Computed values

HSE06@PBE gives ZnGa2S2Se2 (C2) a calculated lowest direct band-gap energy E_dir of 2.771 eV.
DFT-HSE06 gives Zn6Se5Te (P3m1) a calculated lowest direct band-gap energy E_dir of 1.372 eV.
HSE06@PBE predicts that ordered Cd0.25Zn0.75O (Amm2) has a calculated lowest direct band-gap energy E_dir of 1.753 eV. Experiment gives Cd0.25Zn0.75O (alloy, P63mc) a band gap of 2.46 eV (film, near-band-edge luminescence).
DFT-PBEsol predicts that Na3SbSeS3 (R3m) has a calculated lowest direct band-gap energy E_dir of 1.703 eV.
DFT-PBE gives PbSnS2 (R-3m) (remark: doubtful: the gap is so narrow that the bands may be crossed or inverted) a calculated lowest direct band-gap energy E_dir of 0.095 eV.
PBE+D3 predicts that CaMgGe (F-43m) (-2% biaxial strain in the (111) plane) has a calculated lowest direct band-gap energy E_dir of 1.221 eV.
DFT (LDA) predicts that Sc3Si2N3O4 (I-4m2) (at 10 GPa) has a calculated lowest direct band-gap energy E_dir of 2.239 eV.
DFT-HSE06 gives Sc2AlGa3N6 (P2/m) (on the lattice of Sc2AlIn3N6) (remark: doubtful: a control may not isolate what it is meant to, or may not be quite as described) a calculated lowest direct band-gap energy E_dir of 1.675 eV.
HSEsol gives Sr2ScNbO6 (Amm2) (-1.5% biaxial strain in the (010) plane) a calculated lowest direct band-gap energy E_dir of 2.691 eV.
HSE06@PBE gives SnGe2N4 (Imma) (+1.5% biaxial strain in the (001) plane) a calculated lowest direct band-gap energy E_dir of 1.275 eV.
DFT-PBE gives tantalum pentoxide (Cmmm) (-0.8% uniaxial strain along [100]) a calculated lowest direct band-gap energy E_dir of 2.869 eV. As measured, unstrained Ta2O5 (Amm2) has a band gap of 4.0 eV (powder, diffuse reflectance).
rVV10 gives NaBiS2 (I41/amd) (+1% biaxial strain in the (001) plane) a calculated lowest direct band-gap energy E_dir of 0.971 eV. In the lab, NaBiS2 (alloy, Fm-3m) shows a band gap of 1.4 eV (nanostructure, optical absorption).
HSE06@PBE predicts that tetragonal bismuth oxychloride (P4/nmm) (+2% uniaxial strain along [001], other dimensions held) has a calculated lowest direct band-gap energy E_dir of 4.113 eV. Measurements on unstrained BiOCl (P4/nmm) find a smallest direct gap of 3.5 eV (298 K, optical absorption).
DFT-PBEsol gives zinc indate (Pnma) a calculated lowest direct band-gap energy E_dir of 0.753 eV.
DFT-r2SCAN predicts that NaYC2O6 (C2) (-1.6% uniaxial strain along [100]) has a calculated lowest direct band-gap energy E_dir of 5.352 eV.
rSCAN predicts that Pb3ZrHf2O9 (P4/mmm) has a calculated lowest direct band-gap energy E_dir of 2.902 eV.
PBE+D3(BJ) predicts that SnO2 (P63mc) (+4.5% biaxial strain in the (0001) plane) (remark: doubtful) has a calculated lowest direct band-gap energy E_dir of 0.557 eV. Measurements on SnO2 (P42/mnm) find a band gap of 3.7 eV (n-type).
PBE0@PBE gives Rb2AgPO4 (P2_1/m) (at 3 GPa) a calculated lowest direct band-gap energy E_dir of 4.998 eV.
rSCAN gives Ba2SrHf3O9 (P4mm) (on the lattice of Ba2SrTi3O9) a calculated lowest direct band-gap energy E_dir of 4.456 eV.
DFT-r2SCAN predicts that rutile germanium dioxide (P4_2/mnm) (at 5 GPa) has a calculated lowest direct band-gap energy E_dir of 2.765 eV. As measured, GeO2 (rutile, P42/mnm) at ambient pressure has a band gap of 4.6 eV.
HSE06@PBE predicts that Ga4Al2P5As (Cm) has a calculated lowest direct band-gap energy E_dir of 2.179 eV.
PBE0@PBE gives W3MoS5Se3 (Pm) (at 4 GPa) a calculated lowest direct band-gap energy E_dir of 2.310 eV.
GW (G0W0@LDA) predicts that β-copper(I) chloride (-1% biaxial strain in the (0001) plane) has a calculated lowest direct band-gap energy E_dir of 1.575 eV. Experimentally, unstrained CuCl (F-43m) has a band gap of 3.5 eV (direct, approximate).
DFT-PBEsol gives a free-standing 2D crystal of molybdenum disulfide a calculated lowest direct band-gap energy E_dir of 1.814 eV.